First-principles data

crystal  space group  case  theory  remark  result  observed
TiCuB  R-3m, #166  -  r²SCAN-L  -  cell volume per atom 11.7 Å³/atom  -
SrMg2Ir4Si4  I-42m, #121  -3% uniaxial strain parallel to [100]  SCAN  -  mean density of states in a window of roughly ±0.4 eV centred on EF 0.385 states/eV per atom  -
SrGeH6  Fm-3m, #225  -  SCAN  -  me* 0.38 m0  -
Rb2GeClBr3  Immm  -  r²SCAN  -  density 3.516 g/cm^3; ⟨dNN⟩ 2.916 Å; a-axis lattice constant 5.217 Å; b 5.430 Å; unit-cell edge length c 17.30 Å; mean bond length between the Rb site and its 9 nearest neighbours 3.659 Å  -
Ge4SO7  R3, #146  -  r²SCAN  -  cell volume per atom 10.0 Å³/atom  -
Co3Ni2GeSi4  Amm2  -  BLYP  -  mean density of states in a window of roughly ±0.2 eV centred on EF 0.637 states/eV per atom  -
In3BP2As2  Cmm2, #35  -  r²SCAN  -  hole conductivity effective mass (directional harmonic mean) 0.433 m0  -
Pb2MgZnTe4  Pmmm, #47  -  HSE  -  mean density of states in a window of roughly ±0.2 eV centred on EF 0.142 states/eV per atom  -
Hf4BP3  Pm-3m, #221  at 1.5 GPa  PBEsol+SOC  -  calculated bandgap energy 0.00 eV  -
CuV2Se6  C2/m  on the lattice of CuNb2Se6  rev-vdW-DF2  -  mean density of states in a window of roughly ±0.2 eV centred on EF 0.465 states/eV per atom  -
Au5Cu3  P4/mmm  -  HSEsol  -  mean density of states in a window of roughly ±0.2 eV centred on EF 0.193 states/eV per atom  -
SrMgAg2In2  P-3m1, #164  -  HSE  -  lowest optical phonon frequency at Γ (imaginary shown as negative) 47.11 cm⁻¹  -
B5AlN4P2  R3  -0.5% biaxial strain in the (0001) plane  rSCAN  -  calculated direct gap Eg,dir 2.946 eV  -
ZnTe  P-3m1  -  rev-vdW-DF2  -  cell volume per atom 28.5 Å³/atom  ZnTe (F-43m): volume = 28.08 Å³/atom (diffraction)
ruthenium tetroxide  C2/c, #15  (001) biaxial strain, ε = +1%  r²SCAN+D3(BJ)  -  d_max from O to its first coordination shell 1.689 Å; strain perpendicular to the (001) plane -0.483 %  -
ordered Mg0.5Zn0.5Pt3  Fm-3m, #225  (111) biaxial strain, ε = -1.6%  HISS  -  calculated bandgap energy 0.00 eV  -
WMo2ReS8  -  sheet  LDA  -  workfunction 4.36 eV  -
C2H4FNO  P-1  -  PBE0  -  calculated bandgap energy 7.17 eV  -
MgMn4Se2Te3  I-4m2, #119  -  HSE  -  calculated bandgap energy 1.81 eV  -
C8H10INO  P-1, #2  -  r²SCAN+D3(BJ)-ATM  doubtful  hole conductivity effective mass (directional harmonic mean) 4.602 m0  -
Sc2InGaO6  R3, #146  -  r²SCAN  -  formation energy from the elements -2.88 eV atom⁻¹  -
Hf3Se4Te2  C2/m, #12  at 1 GPa  vdW-DF-cx  -  mean density of states in a window of roughly ±0.2 eV centred on EF 0.107 states/eV per atom  -
HfTiAg  I4mm, #107  -  MS-PBEl  -  cell volume per atom 18.7 Å³/atom  -
ordered In0.4Al0.6P  R3m, #160  (10-10) biaxial strain, ε = +0.75%  SevenNet-l3i5+D3(BJ) (machine-learned potential)  -  strain energy Es 1.075 meV atom⁻¹; average in-plane stress (tensile positive) 1.036 GPa  -